First-principles data

We ran rSCAN on Ga4PAs3 (space group Amm2) and found that its calculated smallest direct gap is 1.176 eV. In experiments on Ga4PAs3 (alloy, F-43m), the band gap is 1.72 eV (film, photoluminescence).
We ran CAM-B3LYP on Ga$_6$Al$_2$Se$_5$S$_3$ (space group P3m1) (under 2 GPa) and found that its calculated smallest direct gap is 4.944 eV.
We ran TASK on Cu$_2$Bi$_2$O$_2$SSe (space group P4mm) and found that its calculated smallest direct gap is 1.248 eV. In experiments on BiCuOS0.5Se0.5 (alloy, P4/nmm), the band gap is 0.89 eV (infrared diffuse reflectance).
We ran DD-r2SCANH on beta-CuCNS (space group P6$_3$mc) (uniaxial strain ∥ [11$\bar{2}$0]: -3%) and found that its calculated smallest direct gap is 4.191 eV. Experiment gives CuCNS (rhombohedral beta-CuCNS, R3m) a smallest direct gap of 3.84 eV (film, UV-vis absorption).
When hexagonal close-packed argon is calculated with PBEsol+D3(BJ), the calculated smallest direct gap is 8.589 eV. Measurements on Ar (solid, Fm-3m) find a band gap of 13.85 eV (exciton series limit, solidified gas, electron energy loss).
We ran rev-vdW-DF2 on Hf$_4$SnS$_{10}$ (space group C2/m) and found that its calculated smallest direct gap is 1.023 eV.
We ran HSE06 on Cs$_2$TiF$_2$I$_4$ (space group C2/m) (fixed Cs$_2$TiF$_2$Br$_4$ cell) and found that its calculated smallest direct gap is 1.554 eV and its median photon energy of the optical transitions is 7.176 eV.
We ran HSE06 on ZnGaNO (space group Pca2$_1$) (uniaxial strain ∥ [100]: +3%) and found that its calculated smallest direct gap is 2.568 eV.